{"compound": "Ni4Sn5Ge3", "space_group": "P-43m", "system": "uniaxial strain ε = +2.4% along [001]", "method": "PET-OMat-S (machine-learned potential)", "volume [Å³/atom]": 19}
{"compound": "Na2LiZr3Rh3Sn3", "space_group": "Imm2", "method": "HSE06", "volume [Å³/atom]": 17}
{"compound": "Ti2ZnGa3", "space_group": "R-3m", "method": "PET-MAD-S 1.6 (machine-learned potential)", "volume [Å³/atom]": 15}
{"compound": "CsLaIn2I6", "space_group": "R3", "system": "under biaxial strain of +0.8% in the (0001) plane", "method": "PET-OMAD-S+D3(BJ) (machine-learned potential)", "volume [Å³/atom]": 44}
{"compound": "HfNi2P2", "space_group": "I4/mmm", "method": "WC", "volume [Å³/atom]": 13}
{"compound": "orthorhombic LaScO3", "space_group": "Pnma", "method": "LDA", "volume [Å³/atom]": 13, "measured": "volume = 13.31 Å³/atom (diffraction)"}
{"compound": "RuCo2Ni2", "space_group": "R-3m", "method": "HISS", "remark": "doubtful", "volume [Å³/atom]": 13}
{"compound": "ZnMoO4", "space_group": "P2/c", "system": "-1.5% biaxial strain in the (100) plane", "method": "r²SCAN", "volume [Å³/atom]": 11, "measured": "unstrained ZnMoO4 (P-1): volume = 14.27 Å³/atom (diffraction)"}